DFT results

formula; symmetry; method; remark; result; experimental value
copper gallium telluride Cu2GaTe3; Cc, #9; r2SCAN+rVV10; -; K_0 60 GPa; -
F5 K1 Mo2 N2; I4/mmm, #139; r2SCAN+rVV10; -; "crystallographic density D_x 4.38 g/cm^3; decomposition energy ΔE_d (compound minus competing phases) 202 meV per atom; cohesion energy 4.67 eV atom⁻¹"; -
CsBi2CuS4; P-3m1; r2SCAN+rVV10; -; net spin moment 0.0 μB/atom; -
Sr2V2O7; C2/m; DFT (r2SCAN); -; V/N 16 Å^3/atom; Sr2V2O7 (P41): volume 14.50 Å³/atom (diffraction)
As2 Se2 Te1; Cmc2_1, #36; r2SCAN, of the electrons alone, at long wavelengths; -; "refractive index 3.254; optical birefringence 0.374"; -
intermetallic Hf6Ni7Be16; Fm-3m, #225; DFT (r2SCAN); -; formation energy -0.4 eV atom⁻¹; -
Br1 F5 Rb2 Si1; I4mm, #107; r2SCAN+rVV10; -; formation energy -3.1 eV atom⁻¹; -
lithium strontium niobium oxide LiSrNbO4; I-4, #82; hybrid DFT (HSE06); -; formation energy -2.8 eV atom⁻¹; -
Sr2FeIrO6; C2/m; DFT (r2SCAN); -; "crystallographic density D_x 6.89 g/cm^3; decomposition energy ΔE_d (compound minus competing phases) 49 meV per atom; cohesion energy 5.29 eV atom⁻¹; D(E_F) 0.21 per eV per atom"; -
zinc hafnium fluoride ZnHfF6; Fm-3m, #225; DFT (r2SCAN); -; net spin moment 0.0 μB/atom; -
titanium manganese nitride Ti5Mn3N; P4/mmm, #123; DFT (r2SCAN); the magnetic order is undecided; "largest site-resolved magnetic moment 2.80 μ_B; magnetisation μ_0M 0.00 T; spin polarization ratio at the Fermi energy (absolute value) 0.0 %; ferromagnetic stabilization energy relative to the lowest competing magnetic order -1.5 meV per magnetic atom"; -
niobium ruthenium phosphide NbRuP; Pnma, #62; DFT (r2SCAN); -; V/N 14 Å^3/atom; -
calcium iron tantalum oxide Ca2FeTaO6; R3, #146; r2SCAN+U; -; "crystallographic density D_x 5.77 g/cm^3; decomposition energy ΔE_d (compound minus competing phases) 20 meV per atom"; -
LiCd4Bi3; R-3m; DFT (r2SCAN); -; formation energy -0.1 eV atom⁻¹; -
lanthanum platinum iodide LaPtI; P-3m1, #164; r2SCAN+rVV10; -; formation energy -1.4 eV atom⁻¹; -
titanium trisulfide; P2_1/m, #11; hybrid DFT (HSE06); -; calculated band gap 1.0 eV; band gap 0.9 eV (77 K, photocurrent spectroscopy)